[r2SCAN0] BaFe2Se3 in #62: formation energy = -1.34 eV per atom
[r2SCANh] CaSnO3 in Pnma: calculated least direct gap = 4.29 eV
[LAK] Hg2SO4 (mercury(I) sulfate) in #13: calculated least direct gap = 2.94 eV
[DFT (r2SCAN)] ReB4 in P63/mmc: isotropic Young's modulus = 578 GPa, isotropic Poisson's ratio = 0.201, elastic constant C11 = 601 GPa, elastic constant C12 = 124 GPa, elastic constant C13 = 121 GPa, elastic constant C33 = 1055 GPa
[rev-vdW-DF2] NbMn2 Laves phase: formation energy = -0.19 eV per atom; vs experiment: formation enthalpy = -45.2 kJ/mol, or -0.156 eV per atom (at 298 K, by drop calorimetry)
[revPBE] PbCu2O2 in C2/c: volume = 16.4 Å³ per atom; vs experiment: volume = 15.08 Å³/atom (diffraction)
[HSE06+D3] Cs2Sb in #62: formation energy = -0.55 eV per atom
[rVV10] rock-salt europium(II) sulfide: volume = 25.0 Å³ per atom; vs experiment: volume = 26.58 Å³/atom (diffraction)